At the DFT-r2SCAN level, Pd₃SrO₄ in Pm-3n shows an atomic volume of 12.5 Å³ per atom. In experiments on it, the volume is 12.36 Å³/atom (diffraction). According to DFT-r2SCAN, the (110) surface of RuCoNb in Imma has an E_surf of 2.66 J/m2. According to DFT-r2SCAN, the (001) surface of Ba2CaPt4Bi4 in Immm has an E_surf of 0.67 J/m2. At the DFT-PBEsol level, TaMo5 in C2/m shows a ΔH_f of -0.09 eV atom⁻¹. At the DFT-HSE06 level, Cd₂MgTe₃ in Cc shows a theoretical smallest direct band-gap energy E_g,dir of 2.06 eV and a theoretical E_g^SOC of 1.78 eV. According to DFT-r2SCAN, the point defect V_O (q = 0) in spinel Ni₂GeO₄ (in the oxygen-rich limit) has an energy of formation of 3.98 eV. According to DFT-r2SCAN, Ti5Mn4Ag in P4/mmm has a ρ of 6.57 g/cm3, a formation energy with respect to competing phases of 12 meV/atom, an energy of cohesion of 4.02 eV atom⁻¹ and a DOS at E_F of 0.74 per eV per atom. At the r2SCAN+U level, O1-NiO₂ in P-3m1 shows a net spin moment of 0.00 μB per atom. At the an optimally tuned hybrid (PBE-based) level, ZnCd₂Se₃ in Imm2 shows a tuned short-range exact-exchange mixing parameter of 34.1 % and a spread of the WF selected for tuning of 2.96 Å². At the DFT-r2SCAN level, BiBa₃NaO₆ in R-3c shows a theoretical E_g of 2.54 eV. At the DFT-r2SCAN level, interstitial H in Zr2Al4C5 in R-3m shows a binding energy of a single interstitial H atom of 0.21 eV, a ΔV on adding one H atom of 1.3 Å3 and a difference in total cell magnetic moment (with minus without one interstitial H atom) of 0.00 Bohr magnetons. At the r2SCAN+rVV10 level, VAuP₂Se₆ in P1 shows a ρ of 5.54 g/cm3 and an energy of cohesion of 3.50 eV atom⁻¹. According to r2SCAN+U, WLuO₄ in Cmmm has a K_0 of 206 GPa. According to DFT-r2SCAN, interstitial Cl in MnNi4 in I4/m has a binding energy of a single interstitial Cl atom of -3.75 eV, a ΔV on adding one Cl atom of 21.4 Å3 and a difference in total cell magnetic moment (with minus without one interstitial Cl atom) of 0.06 Bohr magnetons. According to DFT-HSE06, Ca3FeRhO6 in R-3c has a theoretical smallest direct band-gap energy E_g,dir of 2.81 eV and a theoretical E_g^SOC of 2.79 eV. According to DFT-r2SCAN, the (100) surface of MnCu₄Te₄ in C2/m has a work function of 4.95 eV. According to RPBE, the (112) surface of FeNi₄S₄ in I-42m has a H adsorption energy (RPBE) of 0.27 eV. According to DFT-r2SCAN, IrNiCaSi₂ in I-4m2 has a net spin moment of 0.00 μB per atom. At the DFT-r2SCAN level, the point defect Brᵢ in Ti₃HfN₄ in Pm-3m (remark: with the framework broken) shows a binding energy of a single interstitial Br atom of -9.19 eV. At the r2SCAN+U with 3 eV on V level, VCaO₂ in R-3m (element: O, u: V 3) shows a surface oxygen vacancy formation energy of 6.25 eV. According to DFT-r2SCAN, the (21-30) surface of Bi₃NiTh₅ in P6₃/mcm (ISPIN = 1) has a work function of 3.53 eV. At the r2SCAN+rVV10 level, GeSb₃Te₆ in P2₁/m shows a theoretical E_g of 0.00 eV. According to DFT-r2SCAN, the (211) surface of Sn₄S₅ in I4/m has a H₂O adsorption energy ΔE_ads in the molecular state from r2SCAN of -0.47 eV. According to r2SCAN+rVV10, half-Heusler NiScSb has a shear modulus μ of 76 GPa and an elastic modulus of 188 GPa. At the the study of a defect in HSE06 (with r2SCAN's lattice and size correction) level, the point defect Mo_Hf in orthorhombic-II HfO₂ shows a HSE06 donor charge transition level below the conduction band minimum of 2.74 eV, an E_A − E_VBM of the defect (HSE06) of 4.10 eV and a deepest defect transition level measured from the nearer of the VBM and CBM (HSE06) of 2.26 eV. According to r2SCAN+rVV10, SrPbBi2TiNb2O12 in I4mm has a net spin moment of 0.00 μB per atom. At the r2SCAN+rVV10 level, TlSc4Se3 in P63/mmc shows a ρ of 6.06 g/cm3, a formation energy with respect to competing phases of 26 meV/atom, an energy of cohesion of 4.88 eV atom⁻¹ and a DOS at E_F of 0.60 per eV per atom. According to DFT-r2SCAN, Ca7FeTa32O88 in C2 has a ΔH_f of -3.17 eV atom⁻¹. At the DFT-r2SCAN level, the (100) surface of GaScN₂ in Pna2₁ shows an IP of 4.53 eV. At the r2SCAN+rVV10 level, YAs in F-43m shows a ρ of 4.09 g/cm3 and an energy of cohesion of 4.93 eV atom⁻¹. As measured, YAs (Fm-3m) has a density of 5.59 g/cm³ (298 K) and a cohesive energy of 1043 kJ/mol (heats of formation). At the RPBE level, the (11-20) surface of Al₂CoFe₄ in R-3m shows a N adsorption energy (RPBE) of -0.66 eV. At the DFT-r2SCAN level, pyrochlore Sn₂Bi₂O₇ in Fd-3m shows a ρ of 8.50 g/cm3, a formation energy with respect to competing phases of 22 meV/atom and an energy of cohesion of 4.43 eV atom⁻¹.